Calculated properties

Within DFT (r2SCAN), hcp Rh in P6$_{3}$/mmc is found to have a calculated VBM–CBM gap of 0.00 eV. In the lab, Rh (Fm-3m) shows a band gap of 0 eV (a metal, no gap).
Within DFT-PBEsol, the (010) facet of TaNbAs$_{4}$ in Cm (10.1-Å-thick slab) is found to have a calculated VBM–CBM gap of 0.00 eV.
Within r²SCAN+rVV10, BiSbI$_{6}$ in R3 is found to have a calculated VBM–CBM gap of 2.38 eV.
Within RPBE, a (100) thin film of Al$_{2}$O$_{3}$ (slab thickness of about 12 Å) is found to have a calculated VBM–CBM gap of 4.52 eV.
Within DFT (r2SCAN), the (10-10) facet of TaMoN$_{2}$ in P-3m1 (7.4-Å-thick slab) is found to have a calculated VBM–CBM gap of 0.00 eV.
AlIn$_{5}$PAs$_{5}$ in Pm was studied in SCAN, where its calculated VBM–CBM gap equals 0.31 eV.
Within PBE+D3(BJ), a two-dimensional structure of InBiPCl in R3m (3L) is found to have a calculated VBM–CBM gap of 0.00 eV.
VSn$_{3}$O$_{8}$ in Immm was studied in HSEsol, where its calculated VBM–CBM gap equals 2.96 eV.
The (010) surface of SnGe4STe4 in Cm (8.4 Å film) was studied in DFT-PBE, where its calculated VBM–CBM gap equals 0.81 eV.
Within GW (G0W0 from PBE), AlGa$_{2}$B$_{3}$N$_{3}$As$_{3}$ in P-62m is found to have a calculated VBM–CBM gap of 0.74 eV.
A two-dimensional structure of WS$_{2}$ in P6$_{3}$/mmc (1L) was studied in rev-vdW-DF2, where its calculated VBM–CBM gap equals 1.93 eV. When WS2 (monolayer, P63/mmc) is measured, the optical gap is 1.96 eV (monolayer, 300 K, photoluminescence).
A (100) thin film of CsHF$_{2}$ (with a thickness of about 9 Å, orientation given in the ordered crystal's own axes) was studied in hybrid DFT (HSE06), where its calculated VBM–CBM gap equals 8.11 eV.
YScAl$_{2}$O$_{6}$ in R3 was studied in PBE0, where its calculated VBM–CBM gap equals 7.14 eV.
Within rVV10, a two-dimensional structure of MnFePBr in Pmm2 (3L) is found to have a calculated VBM–CBM gap of 0.00 eV.
The (100) facet of InAl$_{4}$Sb$_{5}$ in Imm2 (8.9-Å-thick slab) was studied in hybrid DFT (HSE06), where its calculated VBM–CBM gap equals 1.41 eV.
Within PBE+D3(BJ), the (010) surface of MgCd3O4 in Amm2 (8.7 Å film) (remark: doubtful: the gap is so narrow that the bands may be crossed or inverted) is found to have a calculated VBM–CBM gap of 0.02 eV.
The (110) facet of TaAs$_{2}$ in C2/m (9.5-Å-thick slab) was studied in rSCAN, where its calculated VBM–CBM gap equals 0.00 eV.
Within DFT-PBEsol, the (010) facet of TiPdSi$_{2}$ in Pmc2$_{1}$ (14.3-Å-thick slab) is found to have a calculated VBM–CBM gap of 0.00 eV.
Within rev-vdW-DF2, a two-dimensional structure of Ge$_{2}$PBr in Pmn2$_{1}$ (2L) is found to have a calculated VBM–CBM gap of 1.16 eV.
Within HSE06@PBE, β-Si$_{3}$N$_{4}$ in P6$_{3}$/m is found to have a calculated VBM–CBM gap of 5.78 eV. Experimentally, Si3N4 (amorphous) has a band gap of 5.0 eV (298 K).
Within DFT-PBE, the (101) surface of Cu2TlTe2 in I4/mmm (11.7 Å film) is found to have a calculated VBM–CBM gap of 0.00 eV.
Within HSE06@PBE, a nanosheet of AlCl3 in C2/m (1-layer-thick film) is found to have a calculated VBM–CBM gap of 7.02 eV.
Within HSE06@PBE, the (11-20) facet of SrCaBr$_{4}$ in R-3m (10.4-Å-thick slab) is found to have a calculated VBM–CBM gap of 4.81 eV.
The (010) facet of PdNiSi$_{2}$ in Pmmn (8.2-Å-thick slab) was studied in DFT (r2SCAN), where its calculated VBM–CBM gap equals 0.00 eV.
Al3InO6 in Pc was studied in DFT-PBEsol, where its calculated VBM–CBM gap equals 3.48 eV.
A sheet of WMoS2Se2 in Cm (2 layers) was studied in LDA (VWN), where its calculated VBM–CBM gap equals 1.19 eV. As measured, WMoS2Se2 (alloy, P63/mmc) has an optical gap of 1.74 eV (nanostructure, UV-Vis absorbance).
Within HSE06@PBE, the (110) facet of HInO$_{2}$ in Pmn2$_{1}$ (13.6-Å-thick slab) is found to have a calculated VBM–CBM gap of 2.82 eV. As measured, HInO2 (Pmn21) has an optical gap of 3.7 eV (at an unstated temperature, by diffuse reflectance, on a powder).
InGa$_{5}$P$_{3}$As$_{3}$ in Cm was studied in SCAN, where its calculated VBM–CBM gap equals 0.96 eV.
theta-Al2Cu in I4/mcm was studied in DFT-PBEsol, where its calculated VBM–CBM gap equals 0.00 eV. Experimentally, it has a band gap of 0 eV (Al2Cu type, a metal, no gap).
Within HSEsol, the (100) surface of RbCuTe in P4/nmm (11.8 Å film) is found to have a calculated VBM–CBM gap of 1.43 eV.
CuPt-ordered InAlP2 in R3m was studied in hybrid DFT (HSE06), where its calculated VBM–CBM gap equals 2.12 eV. When In0.5Al0.5P (zincblende random alloy, F-43m) is measured, the smallest direct gap is 2.6 eV (film, low-temperature optical absorption).
GeCrTe$_{3}$ in R-3 was studied in LDA+U, where its calculated VBM–CBM gap equals 0.21 eV. Measurements on GeCrTe3 (R-3) find a band gap of 0.6 eV (indirect, approximate).